First-principles data

OSc₃ in R3̄c / PBEsol / lowest optical phonon at the zone centre (negative if imaginary) 129.1 cm⁻¹ / resistivity from phonons at 300 K (in the basal plane) 135.8 μΩ cm / resistivity from phonons at 300 K (along c) 34.89 μΩ cm / electron-phonon coupling constant λ 0.354 / electrons' mean free path at 300 K 2.501 nm
CaMn₂O₈ in P3̄m1 / HSE06+D3 (remark: doubtful: it relaxed to a cell whose proportions differ from the given one's by over 8%; without LO-TO splitting) / highest zone-center phonon 1094 cm⁻¹
AuPtSn₄ in P4/mmm / GAM / formation energy -0.17 eV per atom
Mo₅W₃ in P4mm / EAM (force field) / shear modulus (Hill average) 134.3 GPa / Young's modulus (Hill average) 348.1 GPa / elastic constant C11 476.9 GPa / elastic constant C12 187.4 GPa / elastic constant C13 188.2 GPa / elastic constant C33 478.4 GPa
Ba₂O₅Y₂ in C2/m, -3% uniaxial strain along [100] / PBEsol / energy relative to the unstrained cell 5.834 meV/atom / uniaxial stress, positive in tension -3.668 GPa
copper metavanadate in P1̄, -1% uniaxial strain along [001] / HSE06 / lattice constant a 3.605 Å / lattice constant b 5.068 Å / lattice constant c 6.726 Å / density 3.695 g/cm³ / mean distance to the nearest neighbour 1.718 Å / shortest distance from V to its first shell of neighbours 1.629 Å; vs experiment: CuV2O6 (triclinic, P-1): a = 9.168, b = 3.543, c = 6.478 Å (crystal structure determination, on the paper's own axes)
Mn₄ScZr in F4̄3m / PBEsol / density of states within about 0.2 eV of the Fermi level 1.231 states/eV per atom / spin polarisation near the Fermi level 41.92 % / shear modulus (Hill average) 30.62 GPa / Young's modulus (Hill average) 87.26 GPa / elastic constant C11 241.7 GPa / elastic constant C12 169.6 GPa
CsCl-type nickel monoaluminide, +4.5% shear strain between [001] and [110] / HSE06 / density of states within about 0.2 eV of the Fermi level 0.299 states/eV per atom / mean Fermi velocity 9.688 10⁵ m/s / energy relative to the unstrained cell 9.117 meV/atom / shear stress 5.533 GPa
AsBi₃Ga₃In in R3m / optB88-vdW / density of states within about 0.2 eV of the Fermi level 0.134 states/eV per atom
O₂PbV in R3̄m, -1% uniaxial strain along [11-20] / r2SCAN (remark: doubtful: the cells may be in different spin or electronic states, so their differences needn't come from the stated change) / density of states within about 0.2 eV of the Fermi level 0.409 states/eV per atom / mean Fermi velocity 3.854 10⁵ m/s / spin polarisation near the Fermi level 81.64 % / energy relative to the unstrained cell -15.23 meV/atom / uniaxial stress, positive in tension 1.447 GPa
F₆SnTi in Fm3̄m, on the lattice of SnHfF6 / HSE06+BSE / binding energy of the lowest direct exciton 1.875 eV / refractive index at 589 nm with excitons 1.773
FH₃Sr₂ in Pn3̄m / PBEsol / bulk modulus 46 GPa